DFT results

Experimentally, RuSi (phase not stated) has a formation enthalpy of -15.9 kcal/mol (298 K). According to DFT (LDA), CsCl-type ruthenium monosilicide [Pm-3m] (compare: structure) has a V$_0$ (LDA) of 12.11 Å³/atom and a formation energy in the local density approximation of -0.704 eV atom⁻¹.
At the DFT (LDA) level, hexagonal B$_{14}$Ta$_6$Zr [P6/m] (compare: mixture) shows a V$_0$ (LDA) of 8.98 Å³/atom and a formation energy in the local density approximation of -0.775 eV atom⁻¹.
As measured, HgSe (F-43m) has a volume of 27.98 Å³/atom (diffraction) and a formation enthalpy of -58.6 kJ/mol (sphalerite). At the DFT (LDA) level, tiemannite (mercury selenide) (compare: structure) shows a V$_0$ (LDA) of 27.86 Å³/atom and a formation energy in the local density approximation of -0.184 eV atom⁻¹.
At the DFT (LDA) level, monoclinic AlAu$_6$CV$_2$ [P2/m] (compare: mixture) shows a V$_0$ (LDA) of 14.53 Å³/atom and a formation energy in the local density approximation of -0.274 eV atom⁻¹.
At the DFT (LDA) level, tetragonal GeSeTi [P4/nmm] (compare: mixture) shows a V$_0$ (LDA) of 16.11 Å³/atom and a formation energy in the local density approximation of -0.892 eV atom⁻¹.
At the DFT (LDA) level, hexagonal GaGe$_3$Hf$_5$ [P6$_3$/mcm] (compare: mixture) shows a V$_0$ (LDA) of 17.39 Å³/atom and a formation energy in the local density approximation of -0.724 eV atom⁻¹.
At the DFT (LDA) level, ErOs3B2 [P6/mmm] (compare: mixture) (remark: 4f levels left out) shows a V$_0$ (LDA) of 12.79 Å³/atom and a formation energy in the local density approximation of -0.343 eV atom⁻¹.
As measured, SrCN2 (R-3m) has a volume of 17.12 Å³/atom (293 K, diffraction). As measured, SrCN2 (phase not stated) has a formation enthalpy of -72.5 kcal/mol (298 K). At the DFT (LDA) level, tetragonal strontium cyanamide [I4/mcm] (compare: structure) shows a V$_0$ (LDA) of 13.07 Å³/atom and a formation energy in the local density approximation of -1.013 eV atom⁻¹.
According to DFT (LDA), orthorhombic Rh$_3$Ti$_6$Y [Cmcm] (compare: mixture) has a V$_0$ (LDA) of 16.14 Å³/atom and a formation energy in the local density approximation of -0.547 eV atom⁻¹.
According to DFT (LDA), CaBeO2 [I-42d] (compare: mixture) has a V$_0$ (LDA) of 9.62 Å³/atom and a formation energy in the local density approximation of -3.038 eV atom⁻¹.
According to DFT (LDA), cubic Al$_7$Cu$_{16}$Nd$_6$ [Fm-3m] (compare: mixture) (remark: 4f levels left out) has a V$_0$ (LDA) of 15.86 Å³/atom and a formation energy in the local density approximation of -0.306 eV atom⁻¹.
In experiments on Li3P (P63/mmc), the volume is 14.63 Å³/atom (167 K, diffraction). According to DFT (LDA), cubic lithium phosphide [Fm-3m] (compare: structure) has a V$_0$ (LDA) of 12.20 Å³/atom and a formation energy in the local density approximation of -0.746 eV atom⁻¹.
At the DFT (LDA) level, LaNiIn [P-62m] (compare: structure) shows a V$_0$ (LDA) of 20.80 Å³/atom and a formation energy in the local density approximation of -0.492 eV atom⁻¹.
At the DFT (LDA) level, monoclinic AgLi$_5$O$_3$ [C2/m] (compare: mixture) shows a V$_0$ (LDA) of 9.17 Å³/atom and a formation energy in the local density approximation of -1.760 eV atom⁻¹.
When BaTiO3 (Pm-3m) is measured, the volume is 13.61 Å³/atom (diffraction). When BaTiO3 (tetragonal, P4mm) is measured, the formation enthalpy is -1641 kJ/mol. According to DFT (LDA), cubic BaTiO3 [Pm-3m] (compare: structure) has a V$_0$ (LDA) of 12.18 Å³/atom and a formation energy in the local density approximation of -3.505 eV atom⁻¹.
According to DFT (LDA), monoclinic Ge$_2$O$_6$Si [C2] (compare: mixture) has a V$_0$ (LDA) of 12.67 Å³/atom and a formation energy in the local density approximation of -2.284 eV atom⁻¹.
According to DFT (LDA), orthorhombic BeO$_4$U [Cmcm] (compare: mixture) has a V$_0$ (LDA) of 11.59 Å³/atom and a formation energy in the local density approximation of -3.113 eV atom⁻¹.
At the DFT (LDA) level, hexagonal Er$_5$Pt$_3$ [P6$_3$/mcm] (compare: mixture) (remark: 4f levels left out) shows a V$_0$ (LDA) of 21.34 Å³/atom and a formation energy in the local density approximation of -1.053 eV atom⁻¹.
At the DFT (LDA) level, hexagonal BaBeSi [P6$_3$/mmc] (compare: mixture) shows a V$_0$ (LDA) of 22.63 Å³/atom and a formation energy in the local density approximation of -0.195 eV atom⁻¹.
According to DFT (LDA), TaSiSb [P4/nmm] (compare: mixture) has a V$_0$ (LDA) of 17.54 Å³/atom and a formation energy in the local density approximation of -0.389 eV atom⁻¹.
Experiment gives ScAlO3 (Pnma) a volume of 9.30 Å³/atom (283 K, diffraction). According to DFT (LDA), scandium aluminate perovskite [Pnma] (compare: mixture) has a V$_0$ (LDA) of 8.98 Å³/atom and a formation energy in the local density approximation of -3.676 eV atom⁻¹.